InO$_6$Sc$_3$ (Cm, no. 8) by SevenNet-l3i5 (machine-learned potential) (remark: without LO-TO splitting) -> highest Γ-point phonon frequency 637 cm^-1
CrO$_5$ScSr$_2$ (Ima2, no. 46) by PBE+U -> average volume per atom 14.9 Å³ per atom
Al$_2$HfO$_6$Sr (Imm2, no. 44), +3% biaxial strain in the (100) plane by PET-OMat-S (machine-learned potential) -> strain energy E$_s$ 21.16 meV per atom, mean in-plane stress σ$_∥$ (positive = tensile) 10.01 GPa
In3P2As (I-4m2), -1.6% biaxial strain in the (100) plane by PBEsol (remark: doubtful: the gap is so narrow that the bands may be inverted) -> directional harmonic mean hole mass ⟨1/m$_h$*⟩⁻¹ 0.067 mₑ
rutile hafnium oxide (P4$_2$/mnm, no. 136) by MACE-MPA-0+D3(BJ) (machine-learned potential) -> relative energy (fluorite-type polymorph taken as zero) -17.21 meV per atom
hcp platinum by SevenNet-0 (machine-learned potential) -> average volume per atom 15.7 Å³ per atom; vs measured: Pt (Fm-3m): volume = 15.09 Å³/atom (diffraction)
Ga$_3$InSe$_4$ (P3m1, no. 156) by PBE+D3(BJ) -> a-axis length 3.833 Å, lattice constant c 16.06 Å, mass density 5.200 g/cm^3, average nearest-neighbor distance ⟨d$_{NN}$⟩ 2.514 Å, d$_{min}$(Ga–first shell) 2.446 Å, longest Ga bond length in the first coordination shell 2.619 Å
Al$_2$TaTi (Amm2, no. 38) by LDA -> computed band gap 0.00 eV
CdMgO$_4$Zn$_2$ (Cm, no. 8) by PBE -> a-axis length 12.27 Å, cell length b 3.372 Å, lattice constant c 5.837 Å, mass density 5.145 g/cm^3, average nearest-neighbor distance ⟨d$_{NN}$⟩ 2.020 Å, angle β between the conventional lattice vectors a and c 117.6 deg
As$_2$In$_6$P$_3$Sb (P31m, no. 157), +1% biaxial strain in the (0001) plane by GFN1-xTB (tight binding) -> strain energy E$_s$ 1.764 meV per atom, mean in-plane stress σ$_∥$ (positive = tensile) 0.980 GPa
CsLiCdF4 (P4/mmm) by MACE-MPA-0 (machine-learned potential) -> average volume per atom 21.6 Å³ per atom
C$_2$NbSi (P3m1, no. 156) by PBEsol (remark: without LO-TO splitting) -> highest Γ-point phonon frequency 713 cm^-1
Al$_3$As$_4$Ga (P-43m, no. 215), -2.25% biaxial strain in the (111) plane, other dimensions held by PBEsol (remark: doubtful) -> low-frequency dielectric constant 12.0
hexagonal cobalt(II) sulfide by MACE-MPA-0 (machine-learned potential) -> average volume per atom 12.3 Å³ per atom; vs measured: volume = 12.66 Å³/atom (diffraction)
Hf$_3$Te$_8$Ti, nanosheet by LDA -> electron work function 5.01 eV
LaRu$_3$Si$_2$ (P6/mmm, no. 191), +4.5% biaxial strain in the (0001) plane by optB86b-vdW -> average volume per atom 16.8 Å³ per atom; vs measured: unstrained LaRu3Si2 (P63/m): volume = 16.55 Å³/atom (diffraction)
ZnGePAs (I212121), -2% uniaxial strain along [010] by SevenNet-l3i5 (machine-learned potential) -> strain energy E$_s$ 1.322 meV per atom, axial stress under uniaxial loading (tensile positive) -0.944 GPa
BiO$_7$SbY$_2$ (Imma, no. 74) by PBE -> mass density 6.623 g/cm^3, average nearest-neighbor distance ⟨d$_{NN}$⟩ 2.136 Å, a-axis length 7.506 Å, cell length b 7.658 Å, lattice constant c 10.83 Å, avg. NN distance at the Sb site (6 neighbors) 2.005 Å
PtS$_6$Sn$_2$ (P-3m1, no. 164) by LDA -> conduction-band effective mass 0.40 mₑ
copper iron selenide (P3m1, no. 156) by PBE -> average volume per atom 21.5 Å³ per atom; vs measured: CuFeSe2 (P-42c): volume = 21.12 Å³/atom (diffraction)
Cd$_4$Se$_5$Zn (Imm2, no. 44) by PBE -> wavenumber of the lowest-lying optical phonon at the Brillouin zone centre (negative if imaginary) 35.17 cm^-1
YSc4N5 (I4/mmm) by PBEsol -> bulk modulus B 199 GPa
CdMgTe$_4$Zn$_2$ (Cm, no. 8), +0.75% biaxial strain in the (001) plane by PBE -> a-axis length 15.02 Å, cell length b 4.528 Å, lattice constant c 7.788 Å, mass density 4.956 g/cm^3, average nearest-neighbor distance ⟨d$_{NN}$⟩ 2.723 Å, d$_{min}$(Te–first shell) 2.683 Å
L12 Ni3Fe (Pm-3m) by LDA -> electronic DOS in a window of about ±0.2 eV centered on the Fermi energy 0.822 states/eV per atom, average electron speed at the Fermi level 2.894 10⁵ m/s, spin polarization P close to the Fermi level -61.15 %, polycrystalline shear modulus in the Voigt-Reuss-Hill approximation 115.0 GPa, E$_{Hill}$ 298.9 GPa, elastic modulus C$_{11}$ 345.6 GPa; vs measured: C11 = 250.8 GPa (rectangular parallelepiped resonance)
VZrPTe2, sheet by PBEsol (remark: doubtful) -> ionization energy 4.78 eV
K4PbP2 (R-3m) by PBEsol -> electronic DOS in a window of about ±0.2 eV centered on the Fermi energy 0.936 states/eV per atom, polycrystalline shear modulus in the Voigt-Reuss-Hill approximation 7.67 GPa, E$_{Hill}$ 19.56 GPa, elastic modulus C$_{11}$ 27.66 GPa, elastic modulus C$_{12}$ 10.68 GPa, elastic modulus C$_{13}$ 7.72 GPa
CGe$_5$Si$_6$ (P3m1, no. 156), -1.5% biaxial strain in the (0001) plane by PET-MAD-S 1.6 (machine-learned potential) -> strain energy E$_s$ 5.641 meV per atom, mean in-plane stress σ$_∥$ (positive = tensile) -3.147 GPa
purple plague (Fm-3m, no. 225), on the lattice of AuIn2 by PBEsol -> bulk modulus B 14 GPa
BaSrHfTiO6 (F-43m), +3.6% biaxial strain in the (110) plane by PET-OMat-S (machine-learned potential) -> strain energy E$_s$ 26.42 meV per atom, mean in-plane stress σ$_∥$ (positive = tensile) 7.584 GPa
Ga$_2$ScTa (Pmm2, no. 25) by PET-OMAD-S (machine-learned potential) -> average volume per atom 17.7 Å³ per atom
Au$_2$PtSn (Fm-3m, no. 225) by PBEsol -> E$_{form}$ -0.03 eV/atom
ZnSiO3 (Ibam) by PBEsol -> directional harmonic mean hole mass ⟨1/m$_h$*⟩⁻¹ 1.581 mₑ